First-principles data

1. Cu1 Na1 O1 in I4/mmm, biaxially strained by -3% in the (100) plane: SevenNet-l3i5 (machine-learned potential) volume 14.9 A^3/atom [observed: unstrained Cu1 Na1 O1 (I4/mmm): volume = 15.27 Å³/atom (diffraction)]